Hf₈C₇ (Fm3̄m) / DFT-r2SCAN / mean atomic volume: 13.3 Å^3/atom
IrSb₆O₁₂ (R3̄) / DFT-r2SCAN / mean atomic volume: 15.9 Å^3/atom
monoclinic rubidium tantalate / DFT-HSE06 / mean atomic volume: 16.7 Å^3/atom [experiment: volume 16.53 Å³/atom (diffraction)]
Cr4Sn3Ge(PO4)8 (Cm) / r²SCAN+U / mean atomic volume: 12.0 Å^3/atom
Ag2SnTe3 (Cc) / DFT-r2SCAN / mean atomic volume: 33.6 Å^3/atom
TlV₄O₈ (Cm) / DFT-HSE06 / mean atomic volume: 11.3 Å^3/atom
Ga2SiTe (I-42d) / HSE06+D3 / mean atomic volume: 24.9 Å^3/atom
La2Bi2Ti3O12 (I4/mmm) / DFT-r2SCAN / mean atomic volume: 12.7 Å^3/atom